Calculated properties

| Compound | Space group | Case | Theory | Remark | Result | experiment |
|---|---|---|---|---|---|---|
| trigonal SnGeSi4 | #156 | - | r2SCAN meta-GGA | - | cell length a 4.006 Å; lattice constant c 19.67 Å | - |
| (101) tetragonal TiBi2 surface | #140 | 4.5 Å film | r2SCAN meta-GGA | - | E_surf 0.58 J m⁻² | - |
| (010) orthorhombic YTaN2 surface | #62 | 8.0 Å film | r2SCAN+SOC | doubtful: it includes the strain energy of another functional's geometry | E_surf 2.10 J m⁻² | - |
| tetragonal Au2AgIn2Sn | #115 | neutral In_Ag, 24-atom cell | TM | doubtful | DOS within ~0.4 eV of E_F 0.337 states/eV per atom | - |
| (100) orthorhombic AgPS surface | #62 | 5.9 Å film | DFT (PBEsol) | - | work function Φ 4.73 eV | - |
| (11-20) rhombohedral Sr3Ca5 surface | #166 | 10.0 Å film | optB88-vdW | - | theoretical band gap 0.00 eV | - |
| Hf2ZrNbN3 | R3m | - | PET-OMat-S (machine-learned potential) | - | lowest zone-center optical phonon frequency (negative if imaginary) 67.37 cm⁻¹ | - |
| orthorhombic AgHgSI | #51 | - | HSE06 hybrid DFT | - | cell length a 10.43 Å; lattice parameter b 4.668 Å; lattice constant c 10.02 Å; density ρ 6.365 g/cm³; average nearest-neighbor distance 2.585 Å; average nearest-neighbor distance around I (CN = 2) 2.973 Å | a = 10.159, b = 4.648, c = 9.849 Å (on the paper's own axes); AgHgSI (high-temperature orthorhombic): density = 6.67 g/cm³ (directly measured density) |
| Sr2PbGe2 | Cmmm | (100) surface, 6.0 Å film | HSE06 hybrid DFT | - | theoretical band gap 0.00 eV | - |
| (010) monoclinic HfPtSi surface | #11 | 7.8 Å film | TM | - | DOS within ~0.2 eV of E_F 0.599 states/eV per atom | - |
| orthorhombic TiIrGe | #62 | neutral H_i, 24-atom cell | r2SCAN meta-GGA | - | DOS within ~0.4 eV of E_F 0.604 states/eV per atom | - |
| Ag4Zn5 | I4/mmm | (100) surface, 12.4 Å film | r2SCAN+SOC | - | DOS within ~0.2 eV of E_F 0.273 states/eV per atom | - |
| (101) tetragonal Ta4Mn surface | #87 | 8.6 Å film | DFT (PBEsol) | - | work function Φ 3.67 eV | - |
| Pb2MgGeSe3S | Pmm2 | - | MN15 | - | theoretical band gap 2.12 eV | - |
| ZnTe | P6422 | Ag substituting for Zn, 1 in 12 | r2SCAN meta-GGA | - | cell length a 4.315 Å; lattice constant c 9.666 Å; average distance from the dopant site to its 4 nearest neighbors 2.779 Å; relative change in mean atomic volume 0.630 % | - |
| trigonal MoP | #156 | Sr_Mo, 1 in 18 | r2SCAN+rVV10+SOC | - | DOS within ~0.4 eV of E_F 0.400 states/eV per atom | - |
| cubic Co7Ni | #225 | Ir_Co (next to 12 Co), 14.3% Ir | r2SCAN meta-GGA | - | cell length a 7.158 Å; average distance from the dopant site to its 12 nearest neighbors 2.531 Å; relative change in mean atomic volume 6.597 % | - |
| (100) tetragonal Y2Pd2In surface | #127 | 3.8 Å film | HISS | doubtful | DOS within ~0.2 eV of E_F 0.653 states/eV per atom | - |
| hexagonal Mg14CuBi | #187 | Li_Mg (next to 12 Mg), 1 in 28 | HSE12 | - | DOS within ~0.4 eV of E_F 0.337 states/eV per atom | - |
| (11-20) hexagonal Hf4AuGeN2 surface | #187 | 6.4 Å film | HSE06 hybrid DFT | doubtful | DOS within ~0.2 eV of E_F 0.428 states/eV per atom | - |
| (10-11) rhombohedral NiAl6 surface | #148 | 13.8 Å film | HSE06 hybrid DFT | doubtful: it includes the strain energy of another functional's geometry | E_surf 1.04 J m⁻² | - |
| rock-salt GaN | Fm-3m | Eu substituting for Ga, 1 in 27 | r2SCAN meta-GGA | - | net spin magnetisation per cell 6 Bohr magnetons; largest atomic spin magnetic moment 6.125 Bohr magnetons | - |
| hexagonal Ga2S3 | P61 | Au substituting for Ga (site 1 of 2), 1 in 12 | TASK | - | theoretical largest gap near E_F 1.985 eV; theoretical E_LUMO − E_HOMO 1.985 eV | undoped Ga2S3 (Cc): band gap = 3.2 eV |
| Ti2PdGe2 | P4/mbm | - | PET-OMAD-S (machine-learned potential) | - | G_VRH 64.35 GPa; Young's modulus (Voigt–Reuss–Hill average) 167.1 GPa; C11 222.1 GPa; C12 107.6 GPa; C13 111.1 GPa; C33 156.8 GPa | - |
| orthorhombic Zr2NiSi3 | #69 | neutral V_Si (site 2 of 2), 24-atom cell, from the pure elements | DFT-LDA | doubtful: it includes the strain energy of another functional's geometry | ΔE_f 2.36 eV | - |
| B11 TiAu | #129 | Hf_Au, 1 in 16 | r2SCAN+SOC | - | DOS within ~0.4 eV of E_F 0.668 states/eV per atom | - |
| Cs2MgBr4 | I4/mmm | (100) surface, 5.4 Å film | HSE06 hybrid DFT | - | conduction band minimum below the vacuum level 1.51 eV | - |
| orthorhombic Al8P5Sb3 | #38 | Ge_P (site 1 of 4), 1 in 20 | r2SCAN meta-GGA | - | cell length a 4.037 Å; lattice parameter b 8.127 Å; lattice constant c 23.07 Å; average distance from the dopant site to its 4 nearest neighbors 2.431 Å; relative change in mean atomic volume 0.380 % | - |
| Ta4Pt5Zn | P4/mmm | - | PET-OMat-S (machine-learned potential) | - | G_VRH 105.6 GPa; Young's modulus (Voigt–Reuss–Hill average) 272.5 GPa; C11 418.1 GPa; C12 92.02 GPa; C13 141.2 GPa; C33 361.5 GPa | - |
| MnRhCoZn | F-43m | (110) surface, 4.1 Å film | PET-OMat-S (machine-learned potential) | - | E_surf 1.70 J m⁻² | - |
| Cd3SSeTe | Cc | - | Stillinger-Weber (force field) | - | G_VRH 28.69 GPa; Young's modulus (Voigt–Reuss–Hill average) 72.52 GPa; isotropic Poisson ratio (VRH) 0.264; polycrystalline longitudinal elastic wave velocity v_l 4.008 km/s; transverse sound velocity v_t of the polycrystalline aggregate 2.270 km/s; θ_D from the mean sound velocity 245.7 K | - |
| tetragonal Y2O2BrI | #99 | two-dimensional crystal, 2 layers | HSE06+D3 | - | energy of cleavage 0.19 J m⁻² | - |